First-principles data

## RhFeSi2 (space group P4/mmm, tetragonal)
BLYP results
magnetic moment per atom: 0.24 Bohr magnetons per atom

## L10 CoPt (space group P4/mmm), -1% uniaxial strain along [001]
revTPSS results
magnetic moment per atom: 1.14 Bohr magnetons per atom
experiment: unstrained CoPt (P4/mmm): net moment 1.2 μB/atom

## AuNi (space group P4/nmm, tetragonal), at p = 6 GPa
PBEsol results
magnetic moment per atom: 0.22 Bohr magnetons per atom

## α-oxygen (O), at p = 6 GPa
r2SCAN results
magnetic moment per atom: 1.00 Bohr magnetons per atom

## NiCuBa2O4 (space group C2/m, monoclinic), (001) plane strained biaxially by -3%
r2SCAN results
magnetic moment per atom: 0.12 Bohr magnetons per atom

## V2Cu5Pd (space group C222)
optB86b-vdW results
remark: not the ground state
magnetic moment per atom: 0.43 Bohr magnetons per atom

## La2Cr2O3S2 (space group I4/mmm)
HSE06 results
remark: not the ground state
magnetic moment per atom: 0.89 Bohr magnetons per atom

## MnAgZnIn (space group P4mm), -2.25% uniaxial strain along [110]
r2SCAN results
magnetic moment per atom: 0.88 Bohr magnetons per atom

## CrWSi2C4 (space group P3m1, trigonal)
PBEsol results
magnetic moment per atom: 0.11 Bohr magnetons per atom

## cesium hexafluoroosmate(V) (CsOsF6) (space group R-3, rhombohedral)
PBEsol results
magnetic moment per atom: 0.38 Bohr magnetons per atom

## FeMn3Hf2 (space group R-3m, rhombohedral)
HSE06 results
magnetic moment per atom: 1.82 Bohr magnetons per atom

## MnCu2Al Heusler alloy (space group Fm-3m)
TPSS results
magnetic moment per atom: 0.88 Bohr magnetons per atom
experiment: saturation moment per atom 1.03 μB (L21, spontaneous magnetisation at 4.2 or 5 K)

## Al2Mn (space group P6/mmm, hexagonal)
rSCAN results
remark: not the ground state
magnetic moment per atom: 1.05 Bohr magnetons per atom

## BaCoPtP2 (space group I-4m2), on the lattice of BaCoNiP2
PBEsol+SOC results
magnetic moment per atom: 0.15 Bohr magnetons per atom

## VZrN2 (space group Pmma, orthorhombic), using the ZrTiN2 cell parameters
r²SCAN+D3(BJ) results
magnetic moment per atom: 0.32 Bohr magnetons per atom

## Fe2BaSb2 (space group I4/mmm, tetragonal)
PBEsol+SOC results
remark: not the ground state
magnetic moment per atom: 0.85 Bohr magnetons per atom